With MACE-MPA-0 (machine-learned potential), we obtain for Sr$_{2}$TiNbO$_{6}$ [P4/mmm] ((001) in-plane biaxial strain of -3%) (remark: without LO-TO splitting) a highest phonon wavenumber at q = 0 (without LO–TO splitting) of 798 cm-1.

With PET-OMat-S (machine-learned potential), we obtain for CuGaO$_{2}$ [Cmc2$_{1}$] an atomic volume of 12.0 Å³ per atom. In experiments on CuGaO2 (R-3m), the volume is 11.32 Å³/atom (diffraction).